Calculated properties

the (110) ordered Sc0.25Ga0.25Al0.5N surface (P4mm) (slab thickness = 4.3 Å) was studied in DFT (PBE), where its valence band maximum below the vacuum level equals 4.16 eV.
A neutral missing sulfur atom (v_S) in B1 BaS (periodic cell with 32 atoms) was studied in DFT (PBEsol), where its mean outward NN displacement Δr around the defect equals 0.073 angstrom and its maximum host-atom displacement Δr_max equals 0.073 angstrom.
Within DFT-LDA, a sheet of HfSSe (P2/m) (N = 2 layers) is found to have a valence band maximum below the vacuum level of 5.90 eV.
zinc-blende Sn0.5Si0.5 was studied in SevenNet-0 (machine-learned potential), where its volume per atom equals 27.7 Å³ per atom.
the (110) zinc-blende CdS surface (slab thickness = 16.8 Å) was studied in DFT-LDA, where its E_surf equals 0.60 J/m2.
Within DFT (PBE), a gallium substitutional on silicon (Ga_Si) (next to 4 Pt, 3 Ti and 2 Zr) in ordered Zr0.5Ti0.5PtSi (Pmn21) (1 of 8 replaced) is found to have a calculated highest occupied to lowest unoccupied eigenvalue gap of 0.000 eV.
Within rVV10, ordered W0.5Mo0.5O3 (Pm) is found to have a B0 of 65 GPa.
HfAl (P-6m2) was studied in DFT (PBE), where its mean density of states in a window of roughly ±0.2 eV centred on EF equals 1.121 states/eV per atom and its average Fermi velocity equals 3.637 10⁵ m/s.
Within PET-OMat-S (machine-learned potential), an indium substitutional on germanium (In_Ge) in ordered W0.5Mo0.5Ge0.5Si1.5 (P4mm) (1 of 4 replaced) is found to have a ΔE_sub of 1.47 eV.
Within rSCAN, a (010) film of PbTe (thickness ~8 Å, S replacing the outermost Te atoms) is found to have a conduction band minimum below the vacuum level of 4.06 eV.
Within DFT (PBEsol), the (11-20) MgGeN2 surface (P3m1) (slab thickness = 9.6 Å) is found to have a conduction band minimum below the vacuum level of 4.01 eV.
A sheet of GaSe (P-6m2) (2 layers) was studied in PBE+D3(BJ), where its valence band maximum below the vacuum level equals 5.44 eV. Experimentally, GaSe (P-6m2) has an ionisation energy of 5.4 eV (ultraviolet photoemission in ultrahigh vacuum).
Within DFT (PBE), the (010) Sn2Si2Ge3C surface (Cm) (slab thickness = 9.7 Å) is found to have an electron work function of 4.43 eV.
Within LAK, a gallium substitutional on silicon (Ga_Si) in sinoite (Si2N2O) (1 of 12 replaced) is found to have a net spin magnetic moment per cell of 0.951 μB and a largest atomic spin magnetic moment of 0.128 μB.
A sheet of NdLaTe6 (Amm2) (layer number N = 1) was studied in PET-OMat-S (machine-learned potential) (remark: doubtful: it includes the strain energy of another functional's geometry), where its heat of formation equals -1.03 eV per atom.
Within GW (G₀W₀@PBE), ordered AlP0.5As0.5 (P3m1) is found to have a calculated bandgap of 2.40 eV.